Simulation summary

DFT-PBEsol run on ZnGeAs2 (R3m) (remark: metallic, and in good metals electrons carry most of the heat; the lattice part leaves out scattering by electrons, so may be too high) finished: min. optical phonon freq. at Γ (imag. as negative) = 53.91 cm⁻¹, orientation-averaged phonon thermal conductivity at 300 K = 12.78 W/(m K), lattice thermal conductivity perpendicular to the c axis at 300 K = 13.97 W/(m K), c-axis lattice thermal conductivity at 300 K = 10.41 W/(m K), average lattice thermal conductivity of the isotopically pure crystal at 300 K = 13.12 W/(m K); vs measured: ZnGeAs2 (I-42d): thermal conductivity = 11 W/(m K) (300 K), thermal conductivity = 0.11 W/(cm K) (300 K), thermal conductivity = 10.5 W/(m K) (298 K)
MACE-MPA-0 (machine-learned potential) run on Hg5Be3S6Se2 (P3m1) finished: min. optical phonon freq. at Γ (imag. as negative) = 14.75 cm⁻¹